{"formula": "NaCoAsO₄", "sg": "P2₁", "xc": "GGA-PBE", "atomic volume [Å³/atom]": 15.7}
{"formula": "Ti₃MnRh₂Si₃", "sg": "Amm2", "xc": "r²SCAN", "atomic volume [Å³/atom]": 14.1}
{"formula": "K₅CuSb₂", "sg": "R3̄m", "xc": "r2SCAN+rVV10", "atomic volume [Å³/atom]": 34.9}
{"formula": "K2CrBr4", "sg": "P-1", "xc": "r2SCAN+rVV10", "atomic volume [Å³/atom]": 29.6}
{"formula": "MnRhIr", "sg": "P4mm", "xc": "r²SCAN", "atomic volume [Å³/atom]": 13.6}
{"formula": "Ba₂CrUO₆", "sg": "Fm3̄m", "xc": "r2SCAN+U", "atomic volume [Å³/atom]": 14.4}
{"formula": "AcTiTaO₆", "sg": "P3̄1c", "xc": "HSE", "atomic volume [Å³/atom]": 14.1}
{"formula": "BaPbF₄", "sg": "P4/mmm", "xc": "r²SCAN", "atomic volume [Å³/atom]": 18.5}
{"formula": "sodium bismuth titanate (NaBiTi₂O₆)", "sg": "R3", "xc": "GGA-PBE", "atomic volume [Å³/atom]": 12.2}
{"formula": "NpPt₂Ge₂", "sg": "P2₁/c", "xc": "GGA-PBEsol", "atomic volume [Å³/atom]": 18.2}
{"formula": "LaBiS₃", "sg": "P2₁/m", "xc": "HSE06+D3", "atomic volume [Å³/atom]": 23.6}
{"formula": "antifluorite sodium selenide", "xc": "HSE", "atomic volume [Å³/atom]": 26.1, "lab value": "volume 26.31 Å³/atom (diffraction)"}
{"formula": "Cs₂LiRuO₄", "sg": "Cmc2₁", "xc": "r²SCAN", "atomic volume [Å³/atom]": 19.4}
{"formula": "MgMnSe₂", "sg": "Pnnm", "xc": "r²SCAN", "atomic volume [Å³/atom]": 20.3}
{"formula": "double perovskite Ba₂MgMoO₆", "xc": "r2SCAN+U", "atomic volume [Å³/atom]": 13.3}
{"formula": "CsRbLi₂Si₄", "sg": "Imma", "xc": "r²SCAN", "atomic volume [Å³/atom]": 29.6}
{"formula": "potassium hydrosulfide (KSH)", "sg": "P2₁/m", "xc": "r²SCAN", "atomic volume [Å³/atom]": 23.1}
{"formula": "K₃Au₄", "sg": "R3̄m", "xc": "r²SCAN", "atomic volume [Å³/atom]": 29.5}
{"formula": "CuSe₂Cl₆", "sg": "P1̄", "xc": "r2SCAN+rVV10", "atomic volume [Å³/atom]": 25.7}
{"formula": "TaReB3", "sg": "Cmcm", "xc": "GGA-PBE", "atomic volume [Å³/atom]": 9.7}
{"formula": "Mn₃ReO₆", "sg": "Pc", "xc": "r²SCAN", "atomic volume [Å³/atom]": 10.7}
{"formula": "Li₇Lu₈AgO₁₆", "sg": "Cm", "xc": "HSE", "atomic volume [Å³/atom]": 12.0}
{"formula": "Cs₂OsO₄F₂", "sg": "Imm2", "xc": "r2SCAN+rVV10", "atomic volume [Å³/atom]": 20.0}
{"formula": "Pa₃Ni₃Sb₄", "sg": "I4̄3d", "case": "spin polarisation off", "xc": "r2SCAN+rVV10", "atomic volume [Å³/atom]": 20.4}